Calculated properties

Task: estimate the r2SCAN+rVV10 result for intermetallic SmPdGa3 (space group I-4m2).
Answer: relative area of the {001} form in the equilibrium morphology 0.2 %

Task: estimate the DFT (r2SCAN) result for the lithium vanadium oxide Li3V5O8 (space group R-3m).
Answer: compression modulus 156 GPa

Q: What does DFT (r2SCAN) give for FeCu3Si8P12 (space group P1)?
A: The density is 3.26 g cm⁻³, the ΔE vs. competing phases is 34 meV/atom and the cohesive energy of the solid is 4.18 eV atom⁻¹.

Q: What does DFT (r2SCAN) give for the (01-12) face of L11 NiCu (remark: on (01−12), next to Ni)?
A: The r2SCAN NH3(g) dissociative chemisorption barrier is 0.16 eV, the energy barrier for NH3 dissociation from the molecularly adsorbed state (r²SCAN) is 0.99 eV and the TS energy for NH3 bond scission calculated with the r2SCAN meta-GGA is 0.16 eV.

Q: What does DFT (r2SCAN) give for the zirconium aluminum nitride Zr3Al3N (space group Fd-3m)?
A: The formation energy is -0.9 eV atom⁻¹.

Q: What does DFT (r2SCAN) give for CuGa5Se8 (space group P-42m)?
A: The modulus of elasticity in shear is 27 GPa and the Young's modulus is 68 GPa.

Task: estimate the HSEsol result for CaHg16Be15Te32 (space group I-4).
Answer: calculated energy gap including spin-orbit interaction 1.52 eV, density 6.98 g cm⁻³ and ΔE vs. competing phases 41 meV/atom

Q: What does DFT (r2SCAN) give for the (1 0 5) face of intermetallic Nb2W3 (space group I4/mmm)?
A: The work function is 4.7 eV.

Q: What does DFT (r2SCAN) give for KMo2SbO8 (space group P-1)?
A: The single-particle level of the hole polaron measured from the VBM is 1.59 eV, the E_ST(h⁺) is 0.59 eV and the energy level above the VBM of a hole self-trapped on O is 0.00 eV.

Task: estimate the hybrid DFT (HSE06) result for Sb2S3 (space group P21/c).
Answer: calculated minimum direct band gap 2.28 eV and calculated energy gap including spin-orbit interaction 2.19 eV
In experiments on Sb2S3 (Pnma), the smallest direct gap is 1.72 eV (single crystal, direct, optical absorption). In experiments on Sb2S3 (orthorhombic, Pnma), the band gap is 1.7 eV (300 K).

Task: estimate the r2SCANh result for TiV2O4 (space group Fd-3m).
Answer: net magnetic moment μ 0.0 μB/atom

Task: estimate the hybrid DFT (HSE06) result for the magnesium chromium oxide MgCrO4 (space group C2/m).
Answer: V/N 12 Å³/atom
In the lab, it shows a volume of 12.47 Å³/atom (diffraction).

Task: estimate the DFT (r2SCAN) result for olivine Cd2GeO4.
Answer: modulus of elasticity in shear 38 GPa and Young's modulus 104 GPa

Task: estimate the DFT (r2SCAN) result for intermetallic Sc2Mg (space group Cmcm).
Answer: compression modulus 51 GPa

Q: What does optB86b-vdW give for the tin telluride SnTe3 (space group P21/m)?
A: The formation energy is -0.1 eV atom⁻¹.

Task: estimate the r2SCAN+D4 result for the terbium thorium carbide TbThC (space group R3m) (remark: 4f moments left out; the magnetic order is undecided).
Answer: net magnetic moment μ 0.3 μB/atom